Simulation summary

HSE06 gives an isolated sheet of monoclinic Bi$_2$ScSbSe$_2$Te$_4$ (Pm, no. 6) (1 layer) (remark: doubtful) an ionisation energy of 5.69 eV.

PBE predicts that a Fe-on-Ge substitution (FeGe) in tetragonal GeO$_2$ (12.5% Fe) has a total magnetic moment per cell of 1.999 Bohr magnetons and a largest atomic spin magnetic moment of 1.595 Bohr magnetons.

r²SCAN gives tetragonal NaLiCl$_2$ (sodium lithium chloride) (P4/mmm, no. 123) a reciprocal of the direction-averaged inverse hole effective mass of 1.230 m₀.

PBEsol predicts that a (100)-oriented surface of monoclinic Li$_4$NiPdAs$_4$ (lithium nickel palladium arsenide) (C2/m, no. 12) (18.9 Å film) has an average nearest-neighbor distance ⟨d$_{NN}$⟩ of 2.515 Å, a film thickness t from the outermost nuclear positions of 17.10 Å and a minimum interatomic distance of 2.371 Å.

r²SCAN gives a (110)-oriented surface of cubic LiRh$_2$As (lithium rhodium arsenide) (Fm$\bar{3}$m, no. 225) (4.1 Å film) a work function of 4.15 eV.

RPBE gives an I-on-Te substitution (ITe) in trigonal W$_2$Se$_3$Te (P3m1, no. 156) (1 in 4) a calculated max. energy gap near E$_F$ of 0.574 eV and a calculated gap between the highest occupied and lowest unoccupied levels of 0.000 eV.

PBEsol predicts that a (11$\bar{2}$0) surface slab of In$_2$PSb (about 9 Å thick ({110} on the underlying cubic axes), with Bi for the outermost Sb) has an average nearest-neighbor distance ⟨d$_{NN}$⟩ of 2.608 Å, a separation of the outermost nuclei along the surface normal of 7.914 Å and a substituent–host nearest-neighbor distance in the film of 2.859 Å.

PBEsol gives monoclinic NaLiAl$_2$Si$_4$O$_{12}$ (C2, no. 5) an alloy formation enthalpy from the C2/c parent compounds NaAlSi$_2$O$_6$ and LiAlSi$_2$O$_6$ of 5.565 meV atom⁻¹.

PBEsol predicts that an orthorhombic PbSi$_2$Ge$_3$(010) slab (Imm2, no. 44) (12.2 Å film) has a work function of 4.73 eV.

r²SCAN predicts that an orthorhombic BiSbSe$_3$(100) slab (Pnma, no. 62) (5.8 Å film) has an ionisation energy of 5.61 eV.

revPBE predicts that an anatase-type ZrO$_2$(110) slab (I4$_1$/amd, no. 141) (4.2 Å film) has an ionisation energy of 5.14 eV.

PBEsol gives cubic V$_4$Fe$_4$Bi$_3$Sb (vanadium iron bismuth antimonide) (P$\bar{4}$3m, no. 215) an incompressibility of 162 GPa.

r²SCAN predicts that a cubic V$_4$GaS$_8$(001) slab (4.9 Å film) has a net magnetic moment μ of 0.38 μB per atom.

r²SCAN gives a (001)-oriented surface of galena (PbS) (6.0 Å film) a calculated min. direct gap of 2.114 eV. When bulk PbS (rocksalt, Fm-3m) is measured, the smallest direct gap is 0.41 eV (300 K, direct).

PET-OMat-S (machine-learned potential) gives an In-on-Ta substitution (InTa) in trigonal TaSnSe$_4$ (tantalum tin selenide) (P$\bar{3}$m1, no. 164) (1 in 4) (remark: doubtful: it includes the strain energy of another functional's geometry) a substitution energy of 0.78 eV.

PBE+rVV10L gives Mn substituting for Si (site 2 of 3) in Ge7Si3 (R3m) (11.1% Mn) (remark: doubtful: the moment doesn't fit the electron count, so bands are partly filled on this k-mesh) a calculated gap between the highest occupied and lowest unoccupied levels of 0.000 eV.

LDA gives an orthorhombic CrNb$_2$CN$_2$(010) slab (Imm2, no. 44) (8.6 Å film) a net magnetic moment μ of 0.40 μB per atom.

LDA gives a CsCl-type RuSi(110) slab (8.3 Å film) a work function of 5.32 eV.

PBEsol+D3(BJ) gives an isolated sheet of monoclinic In$_2$SeS (Cm, no. 8) (1 layer) (remark: doubtful) an electron affinity of 4.35 eV.

LDA predicts that a neutral Al-on-As antisite (AlAs) (site 1 of 4) in monoclinic Al$_8$As$_7$Sb (C2, no. 5) (32-atom cell) has a total magnetic moment per cell of 0.001 Bohr magnetons and a largest atomic spin magnetic moment of 0.000 Bohr magnetons.

PET-OMat-S (machine-learned potential) gives rhombohedral WMoC (tungsten molybdenum carbide) (R3m, no. 160) a C$_{44}$ of 85.77 GPa, a Voigt-Reuss-Hill Poisson ratio ν$_{VRH}$ of 0.329, a polycrystalline longitudinal elastic wave velocity v$_l$ of 5.742 km s⁻¹, a transverse elastic wave velocity in the polycrystal of 2.896 km s⁻¹ and a θ$_D$ from elastic constants of 416.7 K.

LDA (VWN) predicts that a hcp Cu(11$\bar{2}$0) slab (7.7 Å film) has a calculated band gap E$_g$ of 0.00 eV. As measured, bulk Cu (Fm-3m) has a band gap of 0 eV (a metal, no gap).

r²SCAN predicts that an Ag-on-Ru substitution (AgRu) (site 1 of 2) in hexagonal WMoRu$_6$ intermetallic (P$\bar{6}$m2, no. 187) (5.56% Ag) has a near-Fermi-level density of states (DOS, window half-width ≈ 0.4 eV) of 0.855 states/eV per atom.

PBE gives triclinic TaNb$_2$VO$_8$ (tantalum niobium vanadium oxide) (P$\bar{1}$, no. 2) (remark: doubtful: the cell and its end members may not have kept one structure) an alloy formation enthalpy from the C2/m parent compounds TaNb$_3$O$_8$ and TaV$_3$O$_8$ of -32.97 meV atom⁻¹.